Task: estimate the HSE06@PBE result for a sheet of CdZnCl4 in C2/m (1 layer).
Answer: E_vac − E_CBM 3.38 eV

Q: What does GGA-PBE give for a (112̄0)-oriented Li₂TaNbO₆ surface in R3̄ (film thickness 7.8 Å) (remark: doubtful: the cell's symmetry or starting geometry may have kept it from a lower structure)?
A: The E_vac − E_CBM is 4.18 eV.

Q: What does LDA give for a sheet of Bi₂Sb₂Se₃Te₃ in Cm (2-layer) (remark: doubtful)?
A: The E_vac − E_CBM is 5.18 eV.

Task: estimate the RPBE+D3 result for a sheet of lead(II) iodide in P6₃mc (4-layer).
Answer: E_vac − E_CBM 3.41 eV

Task: estimate the PBE0@PBE result for the (11-20) surface of Mg2Zn2S3Se in P3m1 (9.8 Å film).
Answer: E_vac − E_CBM 2.74 eV

Q: What does HSE give for a (100) film of YScN2 (about 8 Å thick ({110} on the underlying cubic axes))?
A: The E_vac − E_CBM is 2.41 eV.

Q: What does GGA-PBE give for a sheet of Hf₆S₁₀TeSe?
A: The E_vac − E_CBM is 5.00 eV.

Q: What does LAK give for a (010)-oriented Al₂InGa₃Sb₆ surface in Cm (film thickness 6.6 Å)?
A: The E_vac − E_CBM is 4.53 eV.

Task: estimate the HSE06@PBE result for a sheet of SnAsSe₃ in R3̄ (1-layer).
Answer: E_vac − E_CBM 4.55 eV

Task: estimate the GGA-PBEsol result for the (001) face of karrooite (magnesium dititanate) (film thickness 10.1 Å).
Answer: E_vac − E_CBM 3.95 eV

Q: What does LDA give for a sheet of indium(I) bromide in Cmcm (1-layer)?
A: The E_vac − E_CBM is 2.90 eV.

Q: What does GGA-PBE give for the (0001) surface of InGaO3 in R-3 (4.8 Å film)?
A: The E_vac − E_CBM is 4.04 eV.

Q: What does PBE+D3(BJ) give for a sheet of Sn3S2Se4 in C2/m (2 layers)?
A: The E_vac − E_CBM is 5.25 eV.

Task: estimate the GGA-PBE result for the (110) face of anatase (titania) (film thickness 6.7 Å).
Answer: E_vac − E_CBM 4.33 eV
Experiment gives TiO2 (anatase, I41/amd) an electron affinity of 3.9 eV.

Task: estimate the r²SCAN result for a (110)-oriented zinc blende silicon carbide surface (d_slab = 12.4 Å, hydrogen termination).
Answer: E_vac − E_CBM 3.05 eV

Q: What does GGA-PBE give for a sheet of GeYSbTe₄ (remark: doubtful)?
A: The E_vac − E_CBM is 5.26 eV.

Q: What does PBE+D3(BJ) give for a sheet of BiSb₃S₃Te₃ in Cm (1-layer) (remark: doubtful)?
A: The E_vac − E_CBM is 4.95 eV.

Task: estimate the WC result for a (112̄0)-oriented bismuth antimonide surface in R3m (film thickness 11.1 Å).
Answer: E_vac − E_CBM 4.33 eV

Q: What does LDA give for a (110)-oriented zinc blende cadmium sulphide surface (film thickness 14.6 Å)?
A: The E_vac − E_CBM is 4.95 eV.
Measurements on CdS (P63mc) find an electron affinity of 4.8 eV (single crystal, photoemission).

Q: What does SCAN give for a (110)-oriented GeSiO₄ surface in I4₁md (film thickness 8.6 Å)?
A: The E_vac − E_CBM is 5.33 eV.

Q: What does r²SCAN give for a (110)-oriented lithium fluoride surface (film thickness 15.6 Å)?
A: The E_vac − E_CBM is 0.61 eV.
Experimentally, LiF (Fm-3m) has an electron affinity of 1 eV (nanostructure, 15 nm nanocrystalline film on Si(001), not epitaxial, (e).

Q: What does GGA-PBEsol give for the (100) surface of Cs2LiVS4 in Fddd (7.3 Å film)?
A: The E_vac − E_CBM is 3.85 eV.

Q: What does GGA-PBEsol give for a (001)-oriented zirconium titanate surface in C2/m (film thickness 6.5 Å)?
A: The E_vac − E_CBM is 4.81 eV.

Task: estimate the GGA-PBEsol result for the (001) surface of RbBiO2 in C2/c (10.1 Å film).
Answer: E_vac − E_CBM 2.31 eV

Q: What does RPBE give for the (10-10) surface of MgCdSe2 in P63mc (3.7 Å film)?
A: The E_vac − E_CBM is 3.21 eV.

Task: estimate the PBE0@PBE result for a sheet of Pt₂Pd₂Se₄TeS₃ (remark: doubtful).
Answer: E_vac − E_CBM 3.71 eV

Task: estimate the GGA-PBE result for a (112̄0)-oriented Y₂ScInN₄ surface in R3̄m (film thickness 6.7 Å).
Answer: E_vac − E_CBM 2.49 eV

Q: What does GGA-PBE give for a (001)-oriented TaSTe surface in F4̄3m (film thickness 10.6 Å)?
A: The E_vac − E_CBM is 4.66 eV.

Task: estimate the rSCAN result for a sheet of GeCrTe₃.
Answer: E_vac − E_CBM 4.59 eV

Task: estimate the SCAN result for a (0001)-oriented hexagonal sodium antimonide surface in P6₃/mmc (film thickness 14.3 Å).
Answer: E_vac − E_CBM 1.93 eV
Experiment gives Na3Sb (hexagonal, P63/mmc) an electron affinity of 2.5 eV (n-type).

Task: estimate the WC result for a (112̄0)-oriented ZnGePAs surface in R3m (film thickness 4.0 Å).
Answer: E_vac − E_CBM 4.32 eV

Task: estimate the GGA-PBEsol result for a (110)-oriented chalcopyrite copper indium diselenide surface (film thickness 6.2 Å).
Answer: E_vac − E_CBM 4.43 eV
In the lab, CuInSe2 (chalcopyrite, I-42d) shows an electron affinity of 4.6 eV (p-type).